- Tl4Cu2Fe4O9 [P-1]: r²SCAN+rVV10 magnetic moment per atom 0.00 μB per atom
- GdBeGe [P-6m2]: DFT (r2SCAN) E<sub>form</sub> -0.71 eV/atom
- Ca<sub>2</sub>ReC<sub>2</sub> [Pnma]: DFT (r2SCAN) magnetic moment per atom 0.00 μB per atom
- Pb2OF2 [P42/mcm]: r²SCAN+rVV10 atomic volume 19.9 Å3/atom [experimental value: Pb2OF2 (P42/nmc): volume 19.02 Å³/atom (diffraction)]
- MnSO<sub>4</sub> (manganese sulfate) [I4<sub>1</sub>/amd]: r²SCAN+U atomic volume 11.1 Å3/atom [experimental value: MnSO4 (Cmcm): volume 12.09 Å³/atom (diffraction)]
- NpRh2As2 [P4/nmm]: DFT (PBE) E<sub>form</sub> -0.58 eV/atom
- KCdBr3 [R-3]: r²SCAN+rVV10 E<sub>form</sub> -1.39 eV/atom
- KBa2Ta3O10 [Amm2]: hybrid DFT (HSE06) calculated bandgap 3.56 eV [experimental value: KBa2Ta3O10 (phase not stated): band gap 3.5 eV (powder)]
- CdTe (cadmium telluride) [P-3m1]: r²SCAN+rVV10 theoretical density 5.93 g/cm3, ΔE vs. competing phases 89 meV/atom, cohesive energy 2.34 eV/atom [experimental value: CdTe (F-43m): cohesive energy 97 kcal/mol; CdTe (cubic, F-43m): density 5.86 g/cm³]
- TlHgO<sub>2</sub>Cl [C2/m]: hybrid DFT (HSE06) calculated min. direct gap 1.98 eV, theoretical density 7.99 g/cm3
- TiTaCS<sub>2</sub> [P3m1]: r²SCAN+rVV10 magnetic moment per atom 0.00 μB per atom
- KPtTlH<sub>6</sub> [F-43m]: DFT (r2SCAN) calculated bandgap 2.76 eV
- CaAu8 [P-31m]: DFT (r2SCAN) magnetic moment per atom 0.00 μB per atom
- Ti<sub>3</sub>Rh<sub>4</sub>Sn<sub>4</sub> [R-3m]: DFT (r2SCAN) magnetic moment per atom 0.00 μB per atom
- AgPb<sub>2</sub>Au<sub>3</sub>S<sub>4</sub> [P-1]: optB86b-vdW magnetic moment per atom 0.00 μB per atom
- TaReSi [Ima2]: DFT (PBE) magnetic moment per atom 0.00 μB per atom
- Hf2SnO6 [Cmmm]: DFT (r2SCAN) atomic volume 12.4 Å3/atom
- CsLiHgCl4 [I222]: HSEsol calculated bandgap 4.51 eV
- AgSnF<sub>8</sub> [Cm]: DFT (PBE) atomic volume 18.3 Å3/atom
- β-lithium aluminum hydride: a fit to the RPA's screening (on r²SCAN's bands) reciprocal screening length 1.18 Å⁻¹
- Cs<sub>2</sub>KNiF<sub>6</sub> [Fm-3m]: r²SCAN+U magnetic moment per atom 0.30 μB per atom
- MnCo<sub>6</sub>Sb [P-6m2]: DFT (r2SCAN) E<sub>form</sub> 0.18 eV/atom
- cubic yttrium hydride oxide [F-43m]: hybrid DFT (HSE06) calculated bandgap 4.97 eV [experimental value: YHO (fcc): optical gap 3.6 eV (film, direct allowed transitions, approximate value)]
- BaNi<sub>2</sub>Ge<sub>2</sub>O<sub>8</sub> [P-1], element: Li: DFT (r2SCAN) mean binding energy of Li in the voids 3.44 eV per atom, mean voltage on filling with Li 3.44 V, swelling on filling with Li -0.5 %, energy above rivals once filled with Li 27 meV per atom, mean voltage of filling it with Li 3.44 V